{"formula": "arsenic pentasulfide", "sg": "P21/c", "xc": "r2SCAN+rVV10", "volume [Å³ per atom]": 25.0}
{"formula": "Ag2GaTe3", "sg": "Cc", "xc": "r2SCAN+rVV10", "bulk modulus [GPa]": 50}
{"formula": "BaV2O6", "sg": "C222", "xc": "a fit to the RPA's screening (on r2SCAN's bands)", "inverse range of the screening [Å⁻¹]": 1.32}
{"formula": "PdIn6Sn2", "sg": "C2", "xc": "r2SCAN+rVV10", "formation energy [eV per atom]": -0.12}
{"formula": "Ra2La2O5", "sg": "Cmce", "xc": "HSE", "net magnetic moment [μB per atom]": 0.00}
{"formula": "ZrAuGa", "sg": "P-6m2", "xc": "r2SCAN+rVV10", "volume [Å³ per atom]": 18.3}
{"formula": "Ho2Re2C3", "sg": "C2/m", "case": "gap: HSE06", "xc": "Meep, on PBEsol", "mask's difference in best focus between two pitches [nm]": 6.4, "contrast of the mask's dense lines [%]": 95.2}
{"formula": "HfSBr", "sg": "R3m", "xc": "LDA", "calculated band gap [eV]": 0.00}
{"formula": "ordered MgTe0.75S0.25", "sg": "Pmm2", "xc": "DD-RSH-CAM with spin-orbit coupling", "calculated band gap [eV]": 3.19}
{"formula": "Ba3AlP3", "sg": "Cmce", "xc": "r2SCAN+rVV10", "lattice thermal conductivity in its best direction at 300 K by the Boltzmann equation in r2SCAN [W/(m K)]": 1.65}
{"formula": "TaNb2C2", "sg": "R-3m", "xc": "r2SCAN, intrinsic part, bands filled at 300 K", "spin Hall conductivity in r2SCAN with the spin along its own flow [ħ/e S/cm]": 69, "spin Hall conductivity in r2SCAN [ħ/e S/cm]": -337}
{"formula": "Hg2CdTe2Se", "sg": "Cmc21", "case": "(110) surface", "xc": "r²SCAN", "surface energy [J/m²]": 0.15}
{"formula": "Ti3Mo13", "sg": "C2/m", "xc": "r2SCAN+rVV10, from the optical spectrum", "plasma energy of the free electrons [eV]": 5.19}
{"formula": "Ti4SiN3", "sg": "P63/mmc", "xc": "r²SCAN", "phonon-limited resistivity at 300 K along the best direction in r2SCAN [μΩ cm]": 35.73}
{"formula": "Sc5Rh2In4", "sg": "Pbam", "xc": "r²SCAN", "net magnetic moment [μB per atom]": 0.00}
{"formula": "gold(I) sulfide", "sg": "Pn-3m", "xc": "r²SCAN", "volume [Å³ per atom]": 24.5, "lab value": "volume = 21.09 Å³/atom (diffraction)"}